Compound	Space group	System	Theory	V/N [A^3/atom]	measured
AgAlCo2	P3m1, No. 156	+2% strain applied along the [1-100] axis	SevenNet-l3i5 (machine-learned potential)	13.9	-
Na4Be4AsP3	I4mm	at 3 GPa	SevenNet-l3i5+D3(BJ) (machine-learned potential)	14.7	-
Ge6NbTa2	C222, No. 21	-	SevenNet-l3i5 (machine-learned potential)	16.5	-
AlNbTiW	I-4m2, No. 119	-	PBEsol	16.1	-
Si5C3	I-42m	-1.5% uniaxial strain along [001]	PBEsol	12.3	-
PdPt5Ag2	P2/m	-	PET-OMAD-S (machine-learned potential)	15.2	-
TaW	Cmmm	-	HSE06	16.8	-
Pt3W	P4/mmm, No. 123	-	PBEsol	15.1	-
LaTe2	C2/m, No. 12	-	PBEsol	35.6	LaTe2 (P4/nmm): volume = 31.74 Å³/atom (diffraction)
AuBr3ClKRb	Pm, No. 6	-	AM05	35.1	-
Rb2AgBr3Cl	Amm2	-	r²SCAN+rVV10	35.0	-
AsB2P	I-42d, No. 122	-	PBEsol+D3	12.4	-
ordered InSe0.75S0.25	R3m, No. 160	1.5 GPa	HSE06+D3(BJ)	26.3	-
Cs2SrMgBi2	P-4m2	-	r2SCAN	44.5	-
CGe3Si4	Amm2, No. 38	-	PET-OMAD-S (machine-learned potential)	18.3	-
Al2FeMn	P4/mmm, No. 123	-	PBEsol	12.0	-